Calculated properties

r2SCAN run on TaCo8 in I4/mmm, non-spin-polarized finished: volume = 10.8 Å3/atom
r2SCAN+rVV10 run on lanthanum(III) fluoride in P6_3/mmc finished: volume = 13.6 Å3/atom; vs experiment: volume 13.70 Å³/atom (diffraction)
HSE06+D3 run on ordered CuHgSeI0.5Br0.5 in P2_1 finished: volume = 25.4 Å3/atom
HSE06 run on ordered Cs1.5Li0.5PtSe2 in Immm finished: calculated E_g = 1.81 eV